Calculations on Rb₂In₂As₂O (space group C2/m, No. 12) with r2SCAN yield an effective mass of electrons of 0.17 m_e. Calculations on a neutral Pd vacancy (V_{Pd}) (site 2 of 2) in Ba₅Pd₂Sn (space group Fmmm, No. 69) (vs. pure elements, 32 atoms/cell) with r2SCAN (remark: doubtful) yield a ΔEf of 1.30 eV. With HSE06, we obtain for a (100)-oriented surface of ordered CdS₀.₅Se₀.₅ (space group Pmmn, No. 59) (7.8 Å thick film) (remark: doubtful: it includes the strain energy of another functional's geometry) a surface energy σ of 0.51 J/m². Calculations on a (010)-oriented surface of Pb₅S₂SeTe₂ (space group Imm2, No. 44) (9.3 Å thick film) with HSE06 yield an E_vac − E_VBM of 4.79 eV. In experiments on BaMnCO3F2 (P63/m), a = 4.912, c = 9.919 Å (diffraction). With r2SCAN, we obtain for BaMnCO₃F₂ (space group P6₃/m, No. 176) a lattice parameter a of 4.915 Å and a c-axis lattice parameter of 9.830 Å. With vdW-DF2, we obtain for a (110)-oriented surface of Hf₂VPt (space group P4/mmm, No. 123) (9.2 Å thick film) a net spin moment of 0.23 μ_B/atom. With MACE-MPA-0 (machine-learned potential), we obtain for a (11-20)-oriented surface of Sc₄ZnC₂Bi (space group P-6m2, No. 187) (8.4 Å thick film) a surface energy σ of 1.20 J/m². Calculations on ScInGaAl₂N₅ (space group C222₁, No. 20) with AM05 (remark: doubtful: it includes the strain energy of another functional's geometry) yield a ΔEf of -1.05 eV per atom.